* NbMoS4 (niobium molybdenum sulfide), As dopant on a S site (AsS) (next to 2 Mo and 1 Nb) in a sheet, As doping level: 12.5%: r2SCAN+rVV10 (remark: doubtful: the average over energy may be far from the value at the Fermi level itself, and can even change the other way) electronic DOS in a window of about ±0.4 eV centered on the Fermi energy 0.512 states/eV per atom
* ZrSiC2 [R3m], (11-20) slab, 9.9 Å thick: HSE06 hybrid DFT E_vac − E_VBM 3.98 eV
* zinc-blende CdO: DFT (PBEsol) cell volume per atom 16.3 Å3/atom; vs measured: CdO (Fm-3m): volume 12.94 Å³/atom (diffraction)
* Ti2W2AlC3 (titanium tungsten aluminum carbide) [P3m1]: DFT (PBE) electronic DOS in a window of about ±0.4 eV centered on the Fermi energy 0.297 states/eV per atom
* GeCrTe3 [R-3], 2D sheet, 2L: r2SCAN meta-GGA E_vac − E_VBM 5.09 eV
* LiMn2InTe4 (lithium manganese indium telluride) [I-42m], neutral Mn-site vacancy (VMn), 32 atoms per supercell: r2SCAN meta-GGA average outward displacement of the defect's nearest neighbors -0.061 Å, maximum change in position of a host atom 0.115 Å
* 1T-HfS2 [P-3m1], sheet, 3 layers: DFT (PBEsol) E_vac − E_VBM 6.39 eV
* WMo5 [P2/m]: r2SCAN meta-GGA calculated energy gap 0.00 eV
* CrPS4 [C2/m]: rev-vdW-DF2 effective mass of electrons 1.07 m₀
* Al-Cu compound Al2Cu [P-3m1], (0001) slab, 6.2 Å thick: DFT (PBEsol) (remark: doubtful) electronic DOS in a window of about ±0.2 eV centered on the Fermi energy 0.405 states/eV per atom
* ordered TaAs0.5P0.5 [Imm2], (100) slab, 6.8 Å thick: DFT (PBE) nearest-neighbor distance averaged over all atoms 2.496 Å, vertical distance between the film's topmost and bottommost nuclei 5.444 Å, min. internuclear distance 2.375 Å
* W3GeSi5 [Fmm2], (100) surface, 9.1 Å film: DFT (PBE) electronic DOS in a window of about ±0.2 eV centered on the Fermi energy 0.540 states/eV per atom
* AlAs (aluminum arsenide), slab cut parallel to the (11-20) plane, about 9 Å thick, with antimony in place of the outermost arsenic: DFT (PBEsol) calculated energy gap 0.00 eV
* CoIrNi2Si4 [P21/m]: DFT (PBE) formation energy per atom -0.56 eV per atom
* RuVO4 [Cmmm], (100) surface, 13.0 Å film: SevenNet-l3i5 (machine-learned potential) surface energy per unit area 1.01 J/m^2
* spinel CdAl2O4 [Fd-3m]: DFT-LDA formation energy per atom -2.96 eV per atom; vs measured: formation enthalpy -1917 kJ/mol (298 K, Kubaschewski's thermochemical tables)
* SnSSe [P63mc], 2D sheet, 4L: MS2 (remark: doubtful) electron affinity (EA) 5.95 eV
* InS (indium sulfide), 2D sheet: DFT (PBEsol) electron affinity (EA) 4.61 eV
* PtGe2 (platinum germanide) [Pnnm], (010) slab, 15.5 Å thick: revPBE (remark: doubtful: it includes the strain energy of another functional's geometry) surface energy per unit area 1.08 J/m^2
* YBi3O4Cl4, 2D sheet: HSE06@PBE (remark: doubtful) E_vac − E_VBM 7.69 eV
* TaAsCl [R3m], 2D sheet, 2L: PBE+D3(BJ) (remark: doubtful) work function 4.95 eV
* Ge3C [P-4m2], (100) slab, 12.7 Å thick: DFT (PBEsol) work function 4.44 eV
* ordered LaIn4.5Ga1.5 [Cm]: DFT (PBEsol) calculated energy gap 0.00 eV
* ordered Sn0.125Si0.875 [P-43m]: r2SCAN meta-GGA unit-cell parameter a 5.578 Å